Relaxed structures from a DFT study of interstitial F in ZrSiO4 (I41/amd)

They can include metastable forms and reference structures, such as a clean host or a free molecule. Learned potentials proposed many of the starting structures, and made any amorphous part.

A periodic cell (FO64Si16Zr16, charge -1), relaxed in r2SCAN with forces of up to 0.25 eV/Å left:
97
Lattice="6.6226 -6.6226 5.988 6.6226 6.6226 5.988 -6.6226 -6.6226 5.988" pbc="T T T"
O -1.214 -1.692 2.677
O 1.226 -1.677 2.675
Si 0.006 -1.666 3.748
Zr 3.346 1.631 3.729
O 3.33 -2.876 4.152
O 3.324 -0.448 4.171
O 0.002 -2.888 4.82
O 0.006 -0.449 4.82
Zr -0.053 -4.974 5.25
Si 3.321 -1.672 5.238
O 2.15 -4.93 5.596
O -2.174 -4.817 5.554
O -4.553 -4.994 5.67
O 4.555 -4.958 5.651
O 2.103 1.647 5.664
O 4.54 1.632 5.664
O 2.098 -1.67 6.306
O 4.534 -1.683 6.322
Si -3.302 -4.985 6.719
Si 3.332 -4.996 6.729
Zr 0.013 -1.705 6.741
Zr 6.63 -1.673 6.747
Si 3.321 1.639 6.733
Zr 6.627 4.946 6.74
O -0.839 -6.156 7.083
O 0.08 -3.839 7.148
O 6.624 -6.206 7.18
O 6.625 -3.76 7.179
O 6.629 0.41 7.16
O 6.629 2.861 7.16
F 1.291 -6.226 7.404
O -3.395 -6.206 7.794
O 3.601 -6.189 7.816
O -3.28 -3.771 7.803
O 3.276 -3.772 7.806
O 3.309 0.413 7.802
O 3.338 2.858 7.807
Zr -3.304 -8.293 8.226
Zr 3.319 -8.277 8.223
Si 0.01 -5.163 8.153
Zr 3.318 -1.675 8.236
Si 6.63 1.636 8.226
Si 6.631 -4.981 8.251
O -1.204 -1.695 8.645
O 1.218 -8.369 8.682
O -1.221 -8.31 8.685
O 1.229 -1.669 8.657
O 5.414 -1.651 8.68
O 7.856 -1.671 8.665
O -1.186 -5.004 9.322
O 7.857 -4.969 9.316
O 5.428 -4.935 9.343
O 5.406 1.634 9.296
O 7.844 1.635 9.298
O 1.183 -4.974 9.358
Zr 3.307 -4.98 9.725
Si 0.008 -1.68 9.728
Si 6.643 -1.659 9.746
Zr 9.934 1.646 9.735
Zr 3.292 1.661 9.714
Si 0.001 -8.334 9.751
O 3.286 -9.485 10.122
O 3.302 -2.888 10.141
O 9.955 -2.901 10.141
O 3.3 -7.063 10.155
O 9.948 -0.466 10.159
O 3.329 -0.448 10.168
O -0.007 -9.537 10.831
O 0.011 -7.105 10.812
O 0.004 -2.883 10.812
O 6.635 -2.854 10.832
O -0.001 -0.453 10.792
O 6.675 -0.425 10.815
Zr 0 -11.619 11.23
Si 3.312 -8.291 11.22
Zr 0.007 -4.983 11.194
Zr 6.632 -4.951 11.241
Si 3.316 -1.681 11.228
Si 9.947 -1.693 11.225
O 2.096 -4.984 11.658
O 4.53 -4.982 11.652
O 2.1 -8.307 12.303
O 4.54 -8.3 12.286
O 2.088 -1.675 12.292
O 4.524 -1.749 12.302
O 8.739 -1.731 12.305
O 11.173 -1.692 12.289
Si 3.314 -4.987 12.727
Zr 6.622 -1.539 12.76
O 6.63 -6.202 13.146
O 6.605 -3.737 13.142
O 3.321 -6.216 13.79
O 3.298 -3.77 13.802
Zr 3.324 -8.302 14.219
Si 6.615 -4.964 14.205
O 5.402 -4.984 15.285
O 7.835 -4.973 15.284

A periodic cell (FO168Si42Zr42, charge -1), relaxed in r2SCAN:
253
Lattice="-13.2452 0 5.988 -6.6226 -13.2452 0 3.3113 3.3113 14.9701" pbc="T T T"
O -4.521 -8.282 0.321
Si -3.309 -4.97 0.747
O -6.631 -12.808 1.174
O -6.624 -10.367 1.173
O -9.952 -12.804 1.816
O -3.312 -6.189 1.819
O -3.303 -3.75 1.818
Si -6.627 -11.587 2.244
Si -6.624 -4.957 2.243
Zr -3.322 -1.653 2.239
O -7.83 -8.276 2.671
O -5.39 -8.274 2.672
O -5.408 -1.655 2.67
O -1.225 -1.655 2.67
O -7.849 -11.582 3.312
O -12.042 -11.547 3.305
O -7.842 -4.961 3.32
O -5.406 -4.96 3.316
Zr -9.946 -11.587 3.725
Si -6.61 -8.275 3.743
Zr -9.932 -4.973 3.747
Zr -3.316 -4.959 3.74
Si -6.628 -1.651 3.74
O -3.33 -2.861 4.149
O -9.926 -9.501 4.164
O -9.931 -7.062 4.169
O -3.292 -7.056 4.173
O -9.934 -2.886 4.179
O -3.317 -0.429 4.162
O -13.26 -9.494 4.81
O -6.612 -9.495 4.814
O -13.244 -7.058 4.812
O -6.615 -7.056 4.814
O -6.631 -2.871 4.814
O -6.621 -0.433 4.816
O -0.005 -0.43 4.809
Zr -13.256 -11.585 5.229
Zr -6.627 -11.585 5.236
Si -9.927 -8.284 5.237
Zr -13.241 -4.97 5.244
Zr -6.626 -4.962 5.239
Si -3.315 -1.652 5.233
Si -9.935 -1.669 5.256
O -11.162 -11.602 5.645
O -8.718 -11.602 5.65
O -2.142 -4.886 5.608
O -17.786 -11.588 5.673
O -15.343 -11.591 5.669
O -11.152 -4.974 5.672
O -8.716 -4.975 5.672
O -4.552 -4.967 5.667
O -15.331 -8.282 6.313
O -11.15 -8.282 6.304
O -8.704 -8.28 6.306
O -4.511 -8.278 6.309
O -11.157 -1.672 6.324
O -8.715 -1.671 6.326
O -4.533 -1.659 6.308
O -2.094 -1.654 6.304
Si -16.563 -11.591 6.742
Si -9.941 -11.603 6.716
Zr -13.238 -8.278 6.739
Zr -6.603 -8.272 6.737
Si -9.934 -4.975 6.749
Si -3.32 -4.958 6.727
Zr -13.249 -1.657 6.741
Zr -6.624 -1.651 6.739
O -13.254 -10.367 7.156
O -6.626 -10.365 7.161
O -13.227 -6.186 7.165
O -6.615 -6.182 7.156
O -13.245 -3.75 7.169
O -6.627 -3.743 7.162
O -6.623 0.439 7.159
O 0.004 0.442 7.154
O -16.555 -10.37 7.812
O -9.94 -10.381 7.773
O -9.935 -6.196 7.82
O -3.319 -6.176 7.802
O -9.938 -3.755 7.818
O -3.311 -3.743 7.808
O -9.94 0.433 7.811
O -3.317 0.426 7.795
Si -13.247 -11.586 8.231
Si -6.62 -11.588 8.23
Zr -16.542 -8.277 8.24
Zr -9.918 -8.295 8.221
Zr -3.28 -8.27 8.223
Si -13.235 -4.969 8.244
Si -6.625 -4.965 8.232
Zr -9.937 -1.665 8.244
Zr -3.31 -1.661 8.232
O -7.821 -8.25 8.641
O -12.014 -8.307 8.659
O -5.387 -8.277 8.658
O -14.449 -8.236 8.664
O -12.032 -1.652 8.659
O -7.842 -1.65 8.664
O -1.219 -1.657 8.658
O -5.402 -1.649 8.656
O -18.652 -11.587 9.305
O -14.468 -11.593 9.3
O -12.024 -11.576 9.298
O -14.459 -4.98 9.31
O -12.02 -4.961 9.321
O -7.847 -4.977 9.296
O -5.406 -4.959 9.306
O -1.218 1.636 9.297
O 1.221 1.662 9.304
Zr -16.553 -11.589 9.734
Si -13.228 -8.274 9.742
Si -6.612 -8.27 9.727
Zr -3.314 -4.969 9.737
Si -13.251 -1.654 9.731
Si 0.003 -1.656 9.731
Si -6.62 -1.645 9.733
Zr -3.311 1.637 9.711
Zr -9.939 -4.987 9.754
O -9.807 -9.534 10.063
O -3.308 -0.447 10.149
O -16.539 -9.494 10.155
O -9.98 -7.102 10.175
O -3.313 -7.055 10.157
O -9.949 -2.876 10.155
O -3.317 -2.88 10.158
O -9.937 -0.438 10.153
O -13.296 -9.501 10.791
O -6.634 -9.494 10.796
O -13.163 -7.058 10.825
O -6.619 -7.052 10.803
O -13.246 -2.87 10.805
O -6.614 -2.868 10.801
O -6.618 -0.427 10.805
O 0 -0.437 10.804
Zr -13.248 -11.566 11.235
Si -9.926 -8.377 11.191
Si -16.52 -8.278 11.237
Si -3.323 -8.272 11.233
Zr -6.616 -4.961 11.224
Si -9.936 -1.657 11.228
Si -3.31 -1.66 11.228
Zr -0.007 1.659 11.224
Zr -13.269 -4.963 11.251
O -15.349 -11.608 11.644
O -8.699 -4.907 11.609
O -4.524 1.646 11.643
O -2.091 1.653 11.644
O -17.782 -11.581 11.654
O -11.13 -4.992 11.694
O -4.523 -4.961 11.655
O -2.082 -4.978 11.665
O 2.086 1.66 11.655
O -11.143 -8.722 12.18
O -15.309 -8.283 12.312
O -8.732 -8.26 12.284
O -4.548 -8.278 12.301
O -8.715 -1.654 12.299
O -4.529 -1.657 12.301
O -2.088 -1.658 12.296
O -11.156 -1.637 12.298
Si -16.559 -11.586 12.725
Zr -6.655 -8.269 12.732
Si -9.87 -4.96 12.739
Si -3.304 -4.965 12.729
Zr -13.242 -1.651 12.722
Zr 0.004 -1.662 12.721
Zr -6.622 -1.643 12.723
Si -3.308 1.665 12.724
Zr -13.153 -8.236 12.765
O -13.304 -10.385 13.122
O -6.63 -10.372 13.144
O -13.666 -6.098 13.104
O -6.619 -3.738 13.148
O 0.003 0.433 13.148
O -6.612 -6.173 13.156
O -13.222 -3.723 13.154
O -6.619 0.434 13.158
F -11.58 -6.892 13.45
O -16.555 -10.367 13.799
O -9.88 -10.386 13.823
O -3.314 -6.183 13.804
O -9.509 -6.093 13.847
O -9.956 -3.719 13.793
O -3.3 -3.743 13.798
O -9.936 0.442 13.801
O -3.316 0.433 13.788
Zr -3.33 -8.273 14.223
Zr -10.025 -8.234 14.176
Si -13.306 -4.963 14.209
Si -6.609 -4.953 14.229
Zr -9.937 -1.648 14.225
Zr -3.309 -1.646 14.222
Si -6.63 1.667 14.221
Si -0.002 1.654 14.218
O -7.87 -8.284 14.631
O -5.422 -8.279 14.646
O -5.401 -1.658 14.649
O -1.215 -1.656 14.643
O -12.024 -1.636 14.647
O -14.452 -8.262 14.662
O -7.842 -1.655 14.651
O -12.04 -8.696 14.76
O -12.045 -5.001 15.25
O -5.376 -4.966 15.29
O -14.477 -4.908 15.339
O -7.787 -4.884 15.35
O -1.211 1.636 15.3
O -7.847 1.655 15.301
O -5.414 1.65 15.3
O 1.221 1.661 15.29
Si -6.659 -8.277 15.704
Zr -9.905 -4.96 15.696
Zr -3.299 -4.962 15.719
Si -6.621 -1.657 15.721
Zr -9.932 1.663 15.722
Zr -3.313 1.68 15.707
Si -13.258 -8.37 15.755
O -10.016 -7.055 16.118
O -9.933 -2.868 16.143
O -3.307 -2.869 16.145
O -9.935 -0.429 16.149
O -3.313 -0.429 16.14
O -16.547 -9.494 16.152
O -9.89 -9.498 16.15
O -13.207 -7.098 16.774
O -6.64 -7.055 16.779
O -13.228 -2.875 16.792
O -6.602 -2.866 16.806
O -6.629 -0.44 16.796
O -13.369 -9.53 16.88
Si -9.953 -8.271 17.2
Zr -13.235 -4.985 17.196
Zr -6.612 -4.96 17.214
Si -9.932 -1.652 17.217
Zr -6.629 1.641 17.233
O -11.155 -4.957 17.627
O -8.715 -4.976 17.638
O -4.539 1.667 17.645
O -8.72 1.638 17.651
O -15.358 -8.253 18.307
O -11.166 -8.302 18.285
O -11.149 -1.651 18.292
O -8.712 -1.656 18.291
Zr -13.262 -8.291 18.727
Si -9.94 -4.965 18.704
Si -9.941 1.653 18.718
O -13.238 -6.192 19.131
O -13.235 -3.751 19.135
O -6.623 2.866 19.171
O -9.941 0.435 19.793
O -9.935 2.875 19.788
Si -13.237 -4.971 20.205
O -12.02 -1.661 20.636

A periodic cell (FO168Si42Zr42, charge +1), relaxed in r2SCAN:
253
Lattice="-13.2452 0 5.988 -6.6226 -13.2452 0 3.3113 3.3113 14.9701" pbc="T T T"
O -4.543 -8.284 0.318
Si -3.316 -4.972 0.752
O -6.616 -10.423 1.121
F -6.536 -12.861 1.553
O -9.88 -12.806 1.809
O -3.32 -6.198 1.816
O -3.329 -3.765 1.841
Si -6.627 -4.956 2.249
Zr -3.337 -1.665 2.261
Si -6.608 -11.434 2.354
O -7.838 -8.299 2.667
O -5.412 -8.301 2.667
O -5.409 -1.651 2.675
O -1.215 -1.691 2.701
O -12.029 -11.601 3.32
O -7.851 -11.514 3.348
O -7.847 -4.963 3.319
O -5.411 -4.964 3.321
O -5.383 -11.475 3.373
Zr -9.934 -4.962 3.739
Zr -3.323 -4.969 3.744
Si -6.63 -1.658 3.745
Zr -9.954 -11.581 3.75
Si -6.625 -8.275 3.752
O -9.938 -9.494 4.174
O -9.936 -7.055 4.166
O -3.321 -7.06 4.162
O -9.96 -2.875 4.177
O -3.319 -2.871 4.173
O -3.308 -0.431 4.165
O -13.251 -9.512 4.811
O -6.631 -9.485 4.838
O -13.248 -7.074 4.805
O -6.625 -7.051 4.812
O -6.635 -2.875 4.817
O -6.638 -0.438 4.815
O 0.009 -0.417 4.81
Zr -13.257 -11.601 5.243
Si -9.935 -8.272 5.244
Zr -13.251 -5.017 5.22
Zr -6.631 -4.965 5.241
Si -9.974 -1.643 5.238
Si -3.316 -1.649 5.244
Zr -6.622 -11.575 5.293
O -17.824 -11.618 5.671
O -15.367 -11.601 5.657
O -11.163 -11.589 5.666
O -8.721 -11.588 5.672
O -11.17 -4.972 5.662
O -8.726 -4.965 5.66
O -4.539 -4.958 5.66
O -2.096 -4.959 5.658
O -15.343 -8.284 6.313
O -11.157 -8.278 6.312
O -8.716 -8.269 6.318
O -4.53 -8.28 6.31
O -11.205 -1.623 6.317
O -8.751 -1.642 6.313
O -4.54 -1.647 6.31
O -2.095 -1.645 6.314
Si -16.584 -11.594 6.733
Si -9.942 -11.586 6.74
Zr -13.246 -8.308 6.735
Zr -6.624 -8.271 6.745
Si -9.946 -4.967 6.732
Si -3.316 -4.957 6.728
Zr -6.636 -1.661 6.732
Zr -13.274 -1.828 6.846
O -13.251 -10.386 7.157
O -6.622 -10.372 7.173
O -13.248 -6.234 7.156
O -6.625 -6.187 7.16
O -13.256 -3.83 7.157
O -6.637 -3.748 7.157
O -6.633 0.426 7.157
O 0.003 0.439 7.174
O -16.568 -10.37 7.799
O -9.936 -10.365 7.811
O -9.94 -6.183 7.809
O -3.313 -6.179 7.792
O -9.955 -3.743 7.8
O -3.314 -3.74 7.804
O -9.977 0.44 7.817
O -3.316 0.441 7.812
Si -13.243 -11.602 8.232
Zr -16.553 -8.282 8.233
Zr -9.933 -8.275 8.236
Zr -3.306 -8.27 8.215
Si -13.251 -5.043 8.25
Si -6.63 -4.966 8.231
Zr -9.931 -1.656 8.236
Zr -3.319 -1.646 8.232
Si 0.005 1.656 8.251
O -5.412 -1.659 8.65
O -14.465 -8.292 8.657
O -12.025 -8.291 8.657
O -7.836 -8.282 8.665
O -5.397 -8.297 8.659
O -12.035 -1.721 8.681
O -7.85 -1.658 8.653
O -1.222 -1.651 8.661
O -14.463 -11.597 9.3
O -12.023 -11.595 9.301
O -14.472 -4.995 9.308
O -12.03 -4.991 9.309
O -7.849 -4.969 9.302
O -5.409 -4.962 9.299
O -1.213 1.659 9.319
O 1.23 1.661 9.314
Zr -16.532 -11.584 9.74
Zr -9.928 -11.583 9.73
Si -13.245 -8.288 9.729
Si -6.614 -8.285 9.736
Zr -9.935 -4.967 9.73
Zr -3.317 -4.951 9.711
Si -6.627 -1.659 9.726
Si -0.001 -1.654 9.733
Si -13.243 -1.666 9.771
O -3.352 -7.046 10.102
O -3.314 -2.862 10.148
O -16.545 -9.497 10.154
O -9.924 -9.495 10.156
O -9.929 -7.057 10.154
O -9.931 -2.875 10.153
O -9.948 -0.436 10.151
O -3.311 -0.426 10.151
O -13.242 -9.505 10.8
O -6.607 -9.5 10.819
O -13.245 -7.067 10.8
O -6.613 -7.063 10.805
O -13.253 -2.88 10.835
O -6.629 -2.876 10.799
O -6.626 -0.437 10.794
O 0.007 -0.433 10.805
Si -16.555 -8.276 11.225
Si -9.926 -8.275 11.227
Si -3.291 -8.246 11.18
Zr -13.249 -4.978 11.239
Zr -6.628 -4.967 11.222
Si -9.937 -1.656 11.227
Si -3.312 -1.644 11.222
Zr -6.605 1.652 11.221
Zr 0.01 1.655 11.242
O -15.324 -11.59 11.647
O -8.716 -4.969 11.648
O -4.534 -4.938 11.638
O -2.094 -4.943 11.643
O -4.514 1.662 11.644
O -17.768 -11.594 11.663
O -11.155 -4.966 11.65
O -2.073 1.666 11.659
O -15.335 -8.275 12.296
O -11.145 -8.274 12.298
O -8.704 -8.277 12.3
O -4.502 -8.268 12.276
O -11.158 -1.657 12.299
O -8.716 -1.653 12.296
O -4.531 -1.645 12.294
O -2.091 -1.642 12.295
Zr -13.237 -8.281 12.718
Zr -6.626 -8.275 12.732
Si -9.934 -4.97 12.721
Si -3.316 -4.904 12.703
Zr -13.249 -1.662 12.742
Zr -6.622 -1.658 12.717
Zr -0.008 -1.658 12.725
Si -9.919 1.655 12.719
Si -3.299 1.667 12.721
O -13.22 -10.369 13.131
O -13.242 -6.187 13.145
O -6.621 -6.181 13.139
O -6.622 -3.746 13.146
O -6.599 0.434 13.133
O -6.583 -10.371 13.185
O -13.251 -3.751 13.156
O 0.015 0.435 13.155
O -16.546 -10.37 13.791
O -9.927 -10.361 13.794
O -9.931 -6.189 13.794
O -3.339 -6.117 13.79
O -9.932 -3.751 13.793
O -3.309 -3.708 13.796
O -9.92 0.434 13.79
O -3.306 0.447 13.793
Zr -3.299 -8.152 14.082
Zr -9.928 -8.277 14.22
Si -13.245 -4.972 14.224
Si -6.621 -4.966 14.219
Zr -9.935 -1.668 14.214
Zr -3.313 -1.629 14.217
Si 0.011 1.641 14.244
Si -6.6 1.657 14.199
O 2.78 3.003 14.328
O -14.459 -8.265 14.637
O -12.018 -8.291 14.639
O -7.83 -8.283 14.648
O -5.388 -8.179 14.647
O -12.032 -1.662 14.641
O -7.841 -1.653 14.643
O -5.4 -1.662 14.639
O -1.219 -1.649 14.644
O -14.466 -4.975 15.294
O -12.024 -4.966 15.292
O -7.84 -4.972 15.292
O -5.4 -4.963 15.294
O -7.823 1.663 15.254
O -5.389 1.658 15.283
O -1.228 1.662 15.296
O 1.18 1.545 15.38
Si -13.239 -8.276 15.708
Si -6.606 -8.259 15.718
Zr -9.934 -4.975 15.712
Zr -3.317 -4.925 15.721
Si -6.617 -1.662 15.712
Zr -9.913 1.638 15.672
Zr -3.305 1.662 15.713
O -9.933 -9.5 16.144
O -9.93 -7.062 16.142
O -9.934 -2.892 16.14
O -3.314 -2.869 16.15
O -9.97 -0.461 16.111
O -3.312 -0.43 16.142
O -16.497 -9.507 16.155
O -13.267 -9.495 16.786
O -13.203 -7.054 16.776
O -6.639 -7.054 16.807
O -13.244 -2.873 16.794
O -6.625 -2.879 16.788
O -6.593 -0.445 16.785
Si -9.933 -8.281 17.213
Zr -13.244 -4.969 17.211
Zr -6.631 -4.964 17.218
Si -9.942 -1.667 17.2
Zr -6.593 1.643 17.186
O -8.671 1.43 17.518
O -11.156 -4.975 17.637
O -8.716 -4.977 17.639
O -11.126 1.64 17.64
O -4.529 1.649 17.637
O -15.31 -8.063 18.221
O -11.153 -8.283 18.286
O -11.151 -1.654 18.29
O -8.724 -1.647 18.278
Si -9.849 1.525 18.603
Zr -13.233 -8.273 18.693
Si -9.938 -4.985 18.705
O -13.247 -6.189 19.139
O -13.245 -3.747 19.138
O -6.639 2.873 19.113
O -9.39 2.972 19.304
O -9.928 0.471 19.816
Si -13.249 -4.968 20.209
O -12.023 -1.658 20.64

A periodic cell (FO168Si42Zr42, charge +3), relaxed in r2SCAN with forces of up to 0.13 eV/Å left:
253
Lattice="-13.2452 0 5.988 -6.6226 -13.2452 0 3.3113 3.3113 14.9701" pbc="T T T"
O -4.528 -8.294 0.32
Si -3.305 -5.022 0.739
O -6.609 -10.398 1.129
O -9.561 -12.997 1.396
F -6.398 -12.785 1.369
O -3.309 -6.218 1.828
O -3.284 -3.78 1.81
Si -6.583 -11.438 2.337
Si -6.613 -4.958 2.253
Zr -3.398 -1.83 2.35
O -1.214 -1.668 2.6
O -7.842 -8.305 2.664
O -5.408 -8.302 2.664
O -5.416 -1.653 2.698
O -11.945 -11.671 3.296
O -7.854 -11.606 3.293
O -7.832 -4.964 3.323
O -5.383 -4.956 3.313
Si -6.623 -8.284 3.746
Zr -9.922 -4.955 3.748
Zr -3.305 -5.039 3.772
Si -6.654 -1.656 3.762
Zr -9.919 -11.507 3.88
O -3.3 -0.432 4.088
O -9.922 -9.47 4.188
O -3.311 -7.087 4.167
O -9.929 -7.046 4.158
O -9.925 -2.869 4.179
O -3.32 -2.877 4.185
O -13.214 -9.531 4.805
O -6.642 -9.51 4.815
O -13.241 -7.088 4.808
O -6.616 -7.06 4.808
O -6.626 -2.879 4.82
O -6.632 -0.435 4.824
O 0 -0.422 4.778
Zr -13.237 -5.024 5.218
Zr -6.618 -4.971 5.245
Si -9.89 -1.651 5.244
Si -3.3 -1.615 5.236
Zr -13.246 -11.606 5.259
Zr -6.58 -11.593 5.286
Si -9.927 -8.238 5.257
O -17.783 -11.614 5.664
O -15.334 -11.602 5.66
O -11.13 -11.575 5.69
O -8.705 -11.579 5.688
O -11.154 -4.96 5.67
O -8.713 -4.963 5.665
O -4.521 -4.978 5.658
O -2.09 -4.977 5.654
O -15.329 -8.301 6.309
O -11.15 -8.264 6.317
O -8.707 -8.256 6.318
O -4.529 -8.296 6.306
O -11.116 -1.66 6.326
O -8.689 -1.651 6.328
O -4.52 -1.61 6.294
O -2.077 -1.612 6.29
Si -16.552 -11.606 6.735
Zr -13.237 -8.304 6.74
Zr -6.617 -8.273 6.738
Si -9.93 -4.962 6.742
Si -3.304 -4.965 6.736
Zr -6.595 -1.662 6.747
Si -9.917 -11.579 6.781
Zr -13.097 -1.803 6.765
O -13.24 -10.384 7.161
O -6.606 -10.377 7.164
O -13.244 -6.211 7.152
O -6.616 -6.185 7.156
O -13.242 -3.789 7.161
O -6.609 -3.748 7.158
O -6.61 0.433 7.164
O 0.017 0.432 7.159
O -16.552 -10.386 7.803
O -9.92 -10.356 7.83
O -9.93 -6.179 7.814
O -3.303 -6.183 7.804
O -9.933 -3.737 7.81
O -3.3 -3.735 7.794
O -9.946 0.424 7.812
O -3.296 0.441 7.829
Si -13.228 -11.597 8.242
Zr -16.546 -8.312 8.232
Zr -9.928 -8.268 8.245
Zr -3.3 -8.28 8.219
Si -13.242 -5.017 8.245
Si -6.613 -4.967 8.232
Zr -3.292 -1.648 8.239
Si 0.013 1.65 8.235
Zr -9.876 -1.662 8.267
O -5.389 -8.278 8.646
O -12.022 -1.687 8.65
O -1.204 -1.663 8.647
O -14.461 -8.292 8.657
O -12.023 -8.286 8.658
O -7.833 -8.279 8.652
O -7.815 -1.651 8.666
O -5.381 -1.653 8.655
O -14.452 -11.597 9.308
O -12.011 -11.587 9.311
O -14.473 -4.984 9.298
O -12.023 -4.978 9.306
O -7.834 -4.961 9.303
O -5.394 -4.964 9.303
O 1.226 1.65 9.316
O -1.205 1.653 9.309
O -18.619 -11.503 9.355
Zr -16.514 -11.596 9.746
Zr -9.93 -11.583 9.744
Si -13.241 -8.287 9.732
Si -6.609 -8.278 9.711
Zr -9.923 -4.969 9.735
Zr -3.301 -4.958 9.716
Si -13.263 -1.659 9.717
Si 0.013 -1.664 9.722
Si -6.591 -1.647 9.738
O -3.294 -7.05 10.138
O -3.303 -2.867 10.149
O -16.541 -9.515 10.154
O -9.926 -9.495 10.164
O -9.932 -7.056 10.156
O -9.916 -2.873 10.156
O -9.927 -0.441 10.156
O -3.297 -0.429 10.16
O -13.24 -9.502 10.809
O -6.607 -9.491 10.797
O -13.245 -7.062 10.8
O -6.61 -7.059 10.789
O -13.272 -2.875 10.786
O -6.606 -2.866 10.807
O -6.602 -0.429 10.808
O 0.015 -0.446 10.798
Si -16.551 -8.304 11.232
Si -9.934 -8.274 11.228
Si -3.29 -8.276 11.186
Zr -13.233 -4.974 11.23
Zr -6.615 -4.944 11.214
Si -9.924 -1.658 11.236
Si -3.304 -1.651 11.227
Zr 0.003 1.646 11.188
Zr -6.611 1.657 11.237
O -8.705 -4.963 11.647
O -4.522 -4.948 11.644
O -2.075 -4.938 11.639
O -17.756 -11.608 11.669
O -15.325 -11.599 11.657
O -11.144 -4.96 11.652
O -4.526 1.663 11.656
O -2.08 1.66 11.661
O 2.071 1.686 11.708
O -15.332 -8.286 12.302
O -11.147 -8.276 12.308
O -8.709 -8.268 12.297
O -4.5 -8.287 12.273
O -11.152 -1.66 12.295
O -8.706 -1.654 12.306
O -2.084 -1.662 12.302
O -4.52 -1.649 12.305
Zr -13.243 -8.281 12.722
Zr -6.629 -8.237 12.653
Si -9.922 -4.965 12.723
Si -3.297 -4.916 12.699
Zr -13.232 -1.667 12.72
Zr 0 -1.702 12.708
Zr -6.616 -1.646 12.729
Si -9.913 1.645 12.741
Si -3.312 1.664 12.723
O -13.233 -6.19 13.142
O -6.632 -6.169 13.117
O -13.239 -3.751 13.139
O -0.059 0.4 13.135
O -13.25 -10.369 13.159
O -6.686 -10.351 13.159
O -6.609 -3.735 13.158
O -6.627 0.438 13.158
O -16.544 -10.378 13.805
O -9.918 -10.368 13.805
O -9.923 -6.187 13.797
O -3.27 -6.148 13.764
O -9.914 -3.751 13.803
O -3.309 -3.728 13.805
O -9.918 0.43 13.815
O -3.305 0.449 13.802
Zr -3.251 -8.172 14.095
Si -0.225 1.631 14.117
Zr -9.943 -8.27 14.217
Si -13.235 -4.971 14.215
Si -6.612 -4.964 14.21
Zr -9.923 -1.658 14.227
Zr -3.31 -1.638 14.218
Si -6.645 1.657 14.226
O -14.453 -8.279 14.646
O -7.818 -8.256 14.623
O -5.337 -8.037 14.579
O -12.013 -1.666 14.641
O -12.01 -8.287 14.65
O -7.835 -1.654 14.653
O -1.216 -1.677 14.652
O -5.391 -1.643 14.655
O 1.152 1.596 15.217
O -14.452 -4.971 15.289
O -12.014 -4.973 15.289
O -7.816 -5.003 15.305
O -5.394 -5.006 15.293
O -1.246 1.618 15.343
O -7.849 1.653 15.318
O -5.424 1.656 15.3
O 1.395 3.016 15.419
Si -6.567 -8.134 15.596
Si -13.235 -8.285 15.715
Zr -9.928 -4.971 15.715
Zr -3.298 -4.927 15.718
Si -6.616 -1.648 15.72
Zr -9.931 1.652 15.73
Zr -3.378 1.655 15.719
O -16.537 -9.504 16.128
O -9.898 -9.511 16.143
O -9.89 -7.07 16.147
O -9.918 -2.881 16.148
O -3.309 -2.87 16.152
O -9.931 -0.43 16.163
O -3.301 -0.425 16.151
O -13.228 -9.5 16.798
O -13.22 -7.069 16.792
O -13.232 -2.882 16.789
O -6.607 -2.879 16.787
O -6.623 -0.437 16.805
O -6.632 -7.186 16.869
Si -9.882 -8.292 17.216
Zr -13.234 -4.979 17.201
Zr -6.619 -4.938 17.209
Si -9.926 -1.66 17.218
Zr -6.649 1.654 17.228
O -11.14 -4.989 17.635
O -8.692 -4.986 17.642
O -4.545 1.659 17.643
O -8.729 1.693 17.689
O -15.319 -8.266 18.265
O -11.099 -8.283 18.294
O -11.145 -1.665 18.296
O -8.709 -1.665 18.297
Zr -13.193 -8.282 18.694
Si -9.921 -4.997 18.706
Si -9.949 1.683 18.759
O -13.244 -6.209 19.135
O -13.233 -3.769 19.136
O -6.609 2.881 19.151
O -9.932 0.441 19.824
O -9.936 2.878 19.898
Si -13.238 -4.99 20.208
O -12.016 -1.662 20.636
